Calculated properties

Compound & Space group & Case & Functional & Remark & Result & observed \\
\hline
As$_{4}$BGaIn$_{2}$ & Pm, no. 6 & - & DFT-r2SCAN & - & cell length a 7.016 Å; length of lattice vector b 3.989 Å; unit cell dimension c 13.31 Å & - \\
Nb$_{4}$O$_{12}$V & P1, no. 1 & - & DFT-PBEsol & - & cell length a 5.061 Å; length of lattice vector b 5.527 Å; unit cell dimension c 7.642 Å & - \\
Cu$_{2}$HgSe$_{2}$SiTe$_{2}$ & Fmm2, no. 42 & Ga substituting for Hg, 1-in-4 replacement & DFT-r2SCAN & - & cell length a 8.506 Å; length of lattice vector b 8.436 Å; unit cell dimension c 11.22 Å; average nearest-neighbor distance at the 4-coordinate dopant site 2.710 Å; volume change per atom -0.495 % & - \\
scheelite-type MoO$_{4}$Sr & I4$_{1}$/a, no. 88 & Sb substituting for Mo, 1-in-4 replacement & DFT-r2SCAN & - & cell length a 5.447 Å; unit cell dimension c 11.92 Å; average nearest-neighbor distance at the 4-coordinate dopant site 1.892 Å; volume change per atom 0.441 % & - \\
stannite Cu$_{2}$GeS$_{4}$Zn & - & Rh substituting for Cu, 1-in-8 replacement & DFT-r2SCAN & - & cell length a 5.267 Å; unit cell dimension c 10.77 Å; average nearest-neighbor distance at the 4-coordinate dopant site 2.345 Å; volume change per atom 0.850 % & - \\
AgPd$_{15}$Sn$_{4}$ & P4/mmm, no. 123 & Bi substituting for Sn (site 2 of 2), 1-in-8 replacement & DFT-r2SCAN & - & cell length a 4.012 Å; unit cell dimension c 19.93 Å; average nearest-neighbor distance at the 12-coordinate dopant site 2.867 Å; volume change per atom 0.747 % & - \\
CaZrP2 & - & (11-20) film, about 9 Å thick (on the ordered crystal's own axes) & DFT-PBEsol & - & cell length a 6.546 Å; length of lattice vector b 7.081 Å; average nearest-neighbor distance 2.609 Å; thickness between the outermost atoms 7.835 Å & - \\
Nb10Ga6C & P-31m & - & DFT-r2SCAN & - & cell length a 7.742 Å; unit cell dimension c 5.272 Å & - \\
Ba$_{2}$Ga$_{4}$Pd$_{3}$Sn & C222, no. 21 & K substituting for Ba, 1-in-6 replacement & DFT-PBEsol & - & cell length a 6.213 Å; length of lattice vector b 6.358 Å; unit cell dimension c 10.85 Å; average nearest-neighbor distance at the 17-coordinate dopant site 3.494 Å; volume change per atom -0.607 % & - \\
CuSiO3 & Pmma & Ti substituting for Cu, 1 in 6 & r2SCAN+D3(BJ) & not the ground state & cell length a 8.915 Å; length of lattice vector b 2.842 Å; unit cell dimension c 4.546 Å; average nearest-neighbor distance at the 4-coordinate dopant site 1.956 Å; volume change per atom 1.606 % & - \\
CrPdPtRh & P4mm, no. 99 & vanadium substituting for Cr, 1-in-8 replacement & DFT-PBEsol & - & cell length a 2.685 Å; unit cell dimension c 7.604 Å; average nearest-neighbor distance at the 12-coordinate dopant site 2.633 Å; volume change per atom 0.276 % & - \\
Zr2Ni12Si7 & P-3 & Sb substituting for Si (6-fold site), 1 in 14 & DFT-r2SCAN & - & cell length a 9.204 Å; unit cell dimension c 3.565 Å; average nearest-neighbor distance at the 6-coordinate dopant site 2.450 Å; volume change per atom 1.902 % & - \\
B$_{2}$Rh$_{5}$Sc$_{2}$V & P4/mbm, no. 127 & - & DFT-r2SCAN & - & cell length a 9.337 Å; unit cell dimension c 3.041 Å & a = 9.278, c = 3.095 Å (298 K) \\
Pt$_{5}$Rh$_{2}$Ru$_{7}$ & P3m1, no. 156 & Fe substituting for Rh (next to 3 Pt, 6 Rh and 3 Ru), with 16.7% iron & DFT-r2SCAN & - & cell length a 2.726 Å; unit cell dimension c 30.89 Å; average nearest-neighbor distance at the 12-coordinate dopant site 2.691 Å; volume change per atom -0.211 % & - \\
B2 RuSi & - & Hf substituting for Ru, 1-in-16 replacement & DFT-r2SCAN & - & cell length a 2.941 Å; average nearest-neighbor distance at the 8-coordinate dopant site 2.643 Å; volume change per atom 2.551 % & - \\
Cd$_{3}$Te$_{7}$Zn$_{4}$ & R3m, no. 160 & Ag substituting for Cd (site 2 of 3), 1-in-9 replacement & DFT-r2SCAN & - & cell length a 4.429 Å; unit cell dimension c 76.97 Å; average nearest-neighbor distance at the 4-coordinate dopant site 2.736 Å; volume change per atom -0.684 % & - \\
Co$_{3}$FeGa$_{4}$ & P4/mmm, no. 123 & Sn substituting for Ga (next to 4 Co and 4 Fe), 1-in-16 replacement & DFT-PBEsol & - & cell length a 2.860 Å; unit cell dimension c 11.41 Å; average nearest-neighbor distance at the 8-coordinate dopant site 2.537 Å; volume change per atom 1.754 % & - \\
EuI2 & P21/c & - & DFT-PBEsol & - & cell length a 7.432 Å; length of lattice vector b 8.105 Å; unit cell dimension c 7.768 Å & a = 7.632, b = 8.251, c = 7.907 Å (powder XRD, on the paper's own axes) \\
D019 Co$_{3}$Mo & - & - & DFT-r2SCAN & - & cell length a 5.048 Å; unit cell dimension c 4.113 Å & a = 5.125, c = 4.113 Å (DO19) \\
BrIS$_{2}$Sc$_{2}$ & Pmm2, no. 25 & - & HSE06+D3 & - & cell length a 3.830 Å; length of lattice vector b 5.074 Å; unit cell dimension c 8.744 Å; density ρ 3.526 g cm⁻³; average nearest-neighbor distance 2.627 Å; mean interlayer spacing ⟨d⟩ 8.744 Å & - \\
MnNb$_{2}$Pd & P4/mmm, no. 123 & - & DFT-r2SCAN & - & cell length a 2.908 Å; unit cell dimension c 7.249 Å; density ρ 9.406 g cm⁻³; average nearest-neighbor distance 2.673 Å; min. internuclear distance 2.600 Å & - \\
CoSiTi & P$\bar{6}$2m, no. 189 & Mn substituting for Ti, with 16.7% manganese & DFT-PBEsol & - & cell length a 5.950 Å; unit cell dimension c 3.638 Å; average nearest-neighbor distance at the 15-coordinate dopant site 2.756 Å; volume change per atom -1.803 % & - \\
BiCa$_{4}$NSe & Cmcm, no. 63 & Sn substituting for Bi, 1-in-4 replacement & DFT-r2SCAN & - & cell length a 6.720 Å; length of lattice vector b 15.61 Å; unit cell dimension c 6.725 Å; average nearest-neighbor distance at the 9-coordinate dopant site 3.292 Å; volume change per atom -0.119 % & - \\
Td-Te$_{2}$W & - & - & r2SCAN+D3(BJ) & - & cell length a 3.499 Å; length of lattice vector b 6.271 Å; unit cell dimension c 14.25 Å; density ρ 9.325 g cm⁻³; average nearest-neighbor distance 2.741 Å; mean nearest-neighbour (NN) distance of tellurium for a coordination number of 3 2.763 Å & a = 3.496, b = 6.282, c = 14.073 Å (orthorhombic Td, earlier experimental lattice parameter, on the paper's own axes), density = 9.43 g/cm³ \\
GeSi$_{6}$ & I4$_{1}$/amd, no. 141 & Ga substituting for Si (site 1 of 3), with 4.17% gallium & DFT-r2SCAN & - & cell length a 3.867 Å; unit cell dimension c 38.55 Å; average nearest-neighbor distance at the 4-coordinate dopant site 2.398 Å; volume change per atom 0.511 % & - \\
BiHg$_{2}$InSr & C2/m, no. 12 & - & DFT-r2SCAN & - & cell length a 12.80 Å; length of lattice vector b 5.158 Å; unit cell dimension c 10.20 Å; density ρ 9.153 g cm⁻³; average nearest-neighbor distance 2.991 Å; cell angle beta (conventional cell) 118.9 degrees & - \\
BaSrPtO3 & C2/m & - & DFT-HSE06 & - & cell length a 13.53 Å; length of lattice vector b 4.004 Å; unit cell dimension c 7.529 Å; density ρ 7.932 g cm⁻³; average nearest-neighbor distance 2.204 Å; cell angle beta (conventional cell) 106.1 degrees & - \\
SbSe$_{2}$ & R$\bar{3}$m, no. 166 & - & r2SCAN+D3(BJ) & - & cell length a 3.841 Å; unit cell dimension c 37.43 Å; density ρ 5.827 g cm⁻³; average nearest-neighbor distance 2.772 Å; mean interlayer spacing ⟨d⟩ 6.238 Å & - \\
BCaCuNi$_{3}$ & P6/mmm, no. 191 & Au substituting for Cu, 1-in-6 replacement & DFT-r2SCAN & - & cell length a 5.070 Å; unit cell dimension c 6.830 Å; average nearest-neighbor distance at the 6-coordinate dopant site 2.569 Å; volume change per atom 1.518 % & - \\
AsAuBi & P2$_{1}$3, no. 198 & - & DFT-r2SCAN & - & cell length a 6.610 Å & - \\
AsSb$_{3}$Sc$_{4}$ & Cmmm, no. 65 & Ge substituting for As, 1-in-4 replacement & DFT-r2SCAN & - & cell length a 8.209 Å; length of lattice vector b 11.57 Å; unit cell dimension c 4.080 Å; average nearest-neighbor distance at the 6-coordinate dopant site 2.797 Å; volume change per atom 0.211 % & - \\
InKS & Cmcm, no. 63 & - & DFT-r2SCAN & - & cell length a 3.948 Å; length of lattice vector b 14.87 Å; unit cell dimension c 6.125 Å; density ρ 3.436 g cm⁻³; average nearest-neighbor distance 2.770 Å; min. internuclear distance 2.603 Å & - \\